Simulation summary

| compound | space group | case | theory | result | experiment |
|---|---|---|---|---|---|
| Cu2 Fe1 Ni8 | #12 | - | DFT-PBEsol | D(E) averaged from about 0.4 eV below to about 0.4 eV above E_F 1.148 states/eV per atom; DOS spin polarization near E_F -48.87 %; highest spin magnetic moment among all atomic sites 2.730 μ_B | - |
| C18H12N2Se2 | #2 | at a pressure of 4 GPa | DFT (LDA) | D(E) averaged from about 0.4 eV below to about 0.4 eV above E_F 0.056 states/eV per atom | - |
| Pb2 S3 Se5 W2 | #156 | - | LAK | D(E) averaged from about 0.4 eV below to about 0.4 eV above E_F 0.475 states/eV per atom | - |
| MnCo2Al2Ga2 | P4mm | - | DFT (LDA) | D(E) averaged from about 0.4 eV below to about 0.4 eV above E_F 0.659 states/eV per atom; DOS spin polarization near E_F -31.74 %; highest spin magnetic moment among all atomic sites 1.378 μ_B | - |
| In1 Pt2 U1 | #139 | (001) biaxial strain, ε = +1% | rev-vdW-DF2 | D(E) averaged from about 0.4 eV below to about 0.4 eV above E_F 1.565 states/eV per atom; highest spin magnetic moment among all atomic sites 1.553 μ_B | - |
| Co1 Mo4 Ni1 Ru6 | #8 | +0.75% strain applied along the [001] axis | HISS | D(E) averaged from about 0.4 eV below to about 0.4 eV above E_F 0.683 states/eV per atom | - |
| C3 Hf1 N3 Zr5 | #8 | (001) biaxial strain, ε = -2.4% | LAK | D(E) averaged from about 0.4 eV below to about 0.4 eV above E_F 0.262 states/eV per atom | - |
| Ge2 Pd2 U1 | #139 | - | r2SCAN+SOC | D(E) averaged from about 0.4 eV below to about 0.4 eV above E_F 0.921 states/eV per atom; highest spin magnetic moment among all atomic sites 2.376 μ_B; maximum on-site orbital magnetic moment (absolute value) 1.393 μ_B | ordered moment = 1.97 μB (powder, for U, 4.2 K, neutron diffraction) |